When a Te-for-S substitution (Te_S) (site 1 of 4) in 8H-zinc sulphide (P63mc, hexagonal) (1 out of 24) is calculated with DFT (LDA) (remark: doubtful: it includes the strain energy of another functional's geometry), the substitution energy is 1.52 eV.

When the (100) face of PdNiGe2 (Pmn21, orthorhombic) (d_slab = 3.5 Å) is calculated with DFT-PBE (remark: doubtful: it includes the strain energy of another functional's geometry), the surface energy is 0.97 J/m2.

We ran SevenNet-0 (machine-learned potential) on HfZr2Ti3NiAl2 (Amm2, orthorhombic) and found that its volume per atom is 18.3 Å3/atom.

When AlN (F-43m) is calculated with DFT-r2SCAN, the static ε_r is 8.0. Measurements on AlN (F-43m) find a static permittivity of 8.07 (film, from the ellipsometric dielectric function).

When the (100) face of HfCoNiSi2 (I-4m2, tetragonal) (d_slab = 3.7 Å) is calculated with DFT-PBEsol (remark: doubtful: the cells may be in different spin or electronic states, so their differences needn't come from the stated change), the density of states within about 0.2 eV of the Fermi energy is 0.623 states/eV per atom.

When a neutral O-site vacancy (V_O) (site 2 of 5) in Y2HfTiO7 (Cm, monoclinic) (periodic cell with 33 atoms) is calculated with DFT-PBEsol, the average displacement of first-nearest-neighbor atoms away from the defect site is 0.040 Å and the largest displacement magnitude among host-lattice atoms is 0.181 Å.

We ran PET-OMat-S (machine-learned potential) on a neutral Y-site vacancy (V_Y) in yttrium hexaboride (Pm-3m, cubic) (28-atom supercell, B-rich conditions) and found that its formation energy E_f is -0.02 eV.

We ran MACE-MPA-0 (machine-learned potential) on Mg2SnGeO6 (R3) and found that its stiffness matrix element C44 is 97.08 GPa, its Poisson's ratio from the Hill-averaged bulk and shear moduli is 0.265, its polycrystalline longitudinal elastic wave velocity v_l is 7.615 km/s, its transverse elastic wave velocity in the polycrystal is 4.305 km/s and its Debye temperature from elastic wave velocities is 647.1 K.

When ordered Pb2Sn0.5Ge0.5 (P4/mmm, tetragonal) is calculated with DFT-PBE, the theoretical VBM–CBM gap is 0.00 eV.

When a neutral Ag vacancy (site 2 of 4) in Ag9In2Sn (P2/m) (24-atom cell, from the pure elements) is calculated with DFT-r2SCAN (remark: doubtful: it includes the strain energy of another functional's geometry), the formation energy E_f is 0.40 eV.

When an ultrathin sheet of BiSb3Se2Te4 (Pm, monoclinic) (2-layer) is calculated with rev-vdW-DF2, the theoretical direct gap E_g,dir is 0.380 eV.

We ran DFT-r2SCAN on a Sb-for-Ge substitution (Sb_Ge) (site 6 of 6) in SnSi2Ge3 (Cm, monoclinic) (1 out of 18) and found that its substitution energy is 0.95 eV.

We ran DFT-r2SCAN on the (10-10) face of ordered Sn0.5Ge0.5 (P63mc, hexagonal) (11.2 Å thick hydrogen-passivated film) and found that its IP is 4.51 eV.

We ran DFT-PBEsol on Mg2Zn2TeSe3 (R3m) and found that its formation enthalpy is -0.79 eV per atom.

We ran DFT-r2SCAN on the (010) surface of PtPdGe2 (Pmc21) (18.5 Å film) and found that its electron work function is 4.75 eV.

When the (010) face of La2OS2 (Pnma, orthorhombic) (d_slab = 6.1 Å) is calculated with PBE+D3(BJ), the theoretical direct gap E_g,dir is 2.031 eV.